Relaxed structures from a DFT study of rutile GeO2 (P42/mnm) with W on 6.25% of the Ge sites (2.2×10²¹ cm⁻³); periodic array of neutral dopants, at the undoped r2SCAN lattice

They can include metastable forms, forms that only their symmetry keeps from distorting, and reference structures, such as a clean host or a free molecule. Many lattices were held, and may come from another functional.

A doped cell (Ge15WO32, net moment 1.9 μB), relaxed in r2SCAN on the undoped crystal's lattice:
{"group": "Fmmm", "cell": {"a": 11.48, "b": 12.478, "c": 12.478}, "sites": [["Ge", "4b", 0, 0, 0.5], ["Ge", "8c", 0, 0.25, 0.25], ["Ge", "8f", 0.25, 0.25, 0.25], ["Ge", "8g", 0.2462, 0, 0.5], ["Ge", "16n", 0.1259, 0, 0.2509], ["Ge", "16o", 0.1258, 0.2467, 0.5], ["O", "8h", 0, 0.1507, 0.5], ["O", "8h", 0, 0.1577, 0], ["O", "16k", 0.25, 0.0981, 0.25], ["O", "16m", 0, 0.0968, 0.248], ["O", "16n", 0.1233, 0, 0.4026], ["O", "16n", 0.1344, 0, 0.1006], ["O", "16o", 0.2494, 0.1529, 0], ["O", "32p", 0.1247, 0.2491, 0.3473], ["W", "4a", 0, 0, 0]]}

A doped cell (Ge15WO32, net moment 0.1 μB), relaxed in r2SCAN on the undoped crystal's lattice:
{"group": "Fmmm", "cell": {"a": 11.48, "b": 12.478, "c": 12.478}, "sites": [["Ge", "4b", 0, 0, 0.5], ["Ge", "8c", 0, 0.25, 0.25], ["Ge", "8f", 0.25, 0.25, 0.25], ["Ge", "8g", 0.2449, 0, 0.5], ["Ge", "16n", 0.1256, 0, 0.2498], ["Ge", "16o", 0.1262, 0.2468, 0.5], ["O", "8h", 0, 0.1519, 0.5], ["O", "8h", 0, 0.156, 0], ["O", "16k", 0.25, 0.0982, 0.25], ["O", "16m", 0, 0.097, 0.2477], ["O", "16n", 0.1223, 0, 0.4023], ["O", "16n", 0.1339, 0, 0.0987], ["O", "16o", 0.2496, 0.1533, 0], ["O", "32p", 0.1246, 0.2496, 0.3475], ["W", "4a", 0, 0, 0]]}
